Simulation summary

Within vdW-DF-cx, marokite (CaMn2O4) is found to have a ΔH_f of -2.2 eV atom⁻¹.

Experimentally, FeB (Pnma) has a formation enthalpy of -71.2 kJ/mol, or -0.369 eV/atom (orthorhombic). Within vdW-DF-cx, B27 FeB is found to have a ΔH_f of -0.4 eV atom⁻¹.

In the lab, Ni2TiIn (Fm-3m) shows a formation enthalpy of -114 kJ/mol (by high-temperature direct reaction calorimetry). Within vdW-DF2, Heusler Ni2TiIn is found to have a ΔH_f of -0.2 eV atom⁻¹.

Experiment gives BaS (Fm-3m) a formation enthalpy of -460 kJ/mol (298 K). Within optB88-vdW, rocksalt BaS in Fm-3m is found to have a ΔH_f of -2.3 eV atom⁻¹.